DFT results

Task: estimate the PBEsol result for PbCdSeTe (P-4m2, tetragonal).
Answer: volume 37 Å³ per atom

Task: estimate the r2SCAN result for Lu3YO6 (R-3) (on the lattice of Lu3ScO6).
Answer: calculated band gap 4.6 eV

Q: What does PBEsol give for TlAgMnSnBr6 (R3, rhombohedral)?
A: The largest spin moment on one atom is 4.330 μB and the median energy of the optical transitions is 4.988 eV.

Task: estimate the HISS result for NpS2 (P4/nmm, tetragonal).
Answer: largest spin moment on one atom 3.594 μB

Task: estimate the PBEsol result for HfCo3Si4 (Pm, monoclinic).
Answer: volume 13 Å³ per atom

Q: What does PBEsol give for MgZn3S2Se2 (R3m, rhombohedral)?
A: The shear modulus (Hill average) is 25.54 GPa, the Young's modulus (Hill average) is 67.84 GPa, the elastic constant C11 is 108.2 GPa, the elastic constant C12 is 47.87 GPa and the elastic constant C13 is 40.94 GPa.

Q: What does BEEF-vdW give for La6Sn3O2 (I4/mmm, tetragonal) (ε_biax = +2.4% in the (001) plane, all other strains zero)?
A: The density of states within about 0.4 eV of the Fermi level is 0.669 states/eV per atom, the energy relative to the unstrained cell is 12.91 meV/atom and the mean in-plane stress, positive in tension is 2.787 GPa.

Task: estimate the LDA result for Li7In (P-1).
Answer: bulk modulus 23 GPa

Task: estimate the vdW-DF3-opt2 result for WO3 (P4/nmm).
Answer: volume 14 Å³ per atom
When it is measured, the volume is 13.83 Å³/atom (diffraction).

Q: What does mBEEF give for CdI2-type TiTe2 (biaxial ε∥ = -1%, (11-20) plane)?
A: The density of states within about 0.2 eV of the Fermi level is 0.418 states/eV per atom and the mean Fermi velocity is 4.249 10⁵ m/s.

Task: estimate the HSE06 result for ScPt2Ni (I4/mmm, tetragonal).
Answer: magnetic moment 0.3 μB per atom

Task: estimate the PBEsol result for MnSn2TaO8 (Immm, orthorhombic).
Answer: volume 12 Å³ per atom